Simulation summary

Calculations on MgMnSi2O6 (No. 15) with HSE06 yield a theoretical band gap of 4.53 eV. With HSE06, we obtain for La2Ti2O5Se2 (No. 12) a theoretical band gap of 1.66 eV. Calculations on YOF (No. 62) with HSE06 yield a theoretical band gap of 7.20 eV. Experimentally, YOF (R-3m) has a band gap of 7.2 eV (powder). Calculations on Rb2Li14Hf3O14 (No. 71) with HSE06 yield a theoretical band gap of 6.37 eV. With HSE06, we obtain for Gd3CdAlS7 (P63) a theoretical band gap of 3.31 eV. Calculations on Na2TaNbSe4 (No. 187) with HSE06 yield a theoretical band gap of 0.91 eV. Calculations on La2Cu2O5 (No. 12) with HSE06 yield a theoretical band gap of 2.95 eV. With HSE06, we obtain for C4H6CaN6O8P2 (P21/c) a theoretical band gap of 6.59 eV.